tetragonal ScTi₄N₄ in I4/m, tetragonal by r2SCAN meta-GGA -> volume 10.9 Å³/atom
monoclinic ordered CdSb₀.₅As₀.₅ in P2₁/c, monoclinic by r²SCAN+rVV10 -> volume 26.2 Å³/atom
rhombohedral MgNiO₂ in R3̄m, rhombohedral by r2SCAN meta-GGA -> volume 9.2 Å³/atom
hexagonal ScCrS₃ in P6₃22, hexagonal by HSE06 hybrid DFT -> volume 19.1 Å³/atom
tetragonal Nb₂RuB₂ in P4/mnc, tetragonal by r2SCAN meta-GGA -> volume 11.9 Å³/atom
orthorhombic YPdGeSi in Cmcm, orthorhombic by r²SCAN+rVV10 -> volume 18.5 Å³/atom
Zr5Ga3 in P63/mcm by r2SCAN meta-GGA -> volume 20.4 Å³/atom
GdAlTeO6 in P-31c by r2SCAN meta-GGA -> volume 12.1 Å³/atom
orthorhombic zinc germanium nitride in Pmc2₁, orthorhombic by r2SCAN meta-GGA -> volume 11.4 Å³/atom [measured: ZnGeN2 (Pna21): volume = 11.40 Å³/atom (diffraction)]
tetragonal ordered In₀.₂₅Al₀.₇₅As in I4̄2m, tetragonal by r²SCAN+rVV10 -> volume 23.9 Å³/atom
rhombohedral Te₃Se₃ in R3̄, rhombohedral by r2SCAN meta-GGA -> volume 33.5 Å³/atom
monoclinic Sr₃La₂O₆ in C2/m, monoclinic by r2SCAN meta-GGA -> volume 18.7 Å³/atom
Ba2GaNbN4 in C2/c by HSE06 hybrid DFT -> volume 20.9 Å³/atom
rhombohedral K₂SrCr₂O₈ in R3̄m, rhombohedral by r²SCAN+rVV10 -> volume 14.5 Å³/atom
monoclinic trititanium pentoxide in C2/m, monoclinic, treated as non-magnetic by r2SCAN meta-GGA -> volume 10.6 Å³/atom [measured: Ti3O5 (C2/m): volume = 10.93 Å³/atom (diffraction)]
triclinic copper titanate in P1, triclinic by r²SCAN+U -> volume 10.2 Å³/atom